Calculated properties

When ordered In0.5Ga0.5S0.75Se0.25 (#156) (at 1.5 GPa) is calculated with HSE06+D3, the volume is 23.8 Å³ per atom.
We ran vdW-DF3-opt2 on AuNb3 (#223) ((110) plane strained biaxially by +0.5%) and found that its volume is 17.7 Å³ per atom. Experiment gives unstrained AuNb3 (Pm-3n) a volume of 17.66 Å³/atom (diffraction).
We ran PBEsol on HfTe4 (P4/mcc) and found that its volume is 30.0 Å³ per atom.
We ran HSE06 on C15 V2Ta and found that its volume is 14.8 Å³ per atom. As measured, V2Ta (Fd-3m) has a volume of 15.29 Å³/atom (diffraction).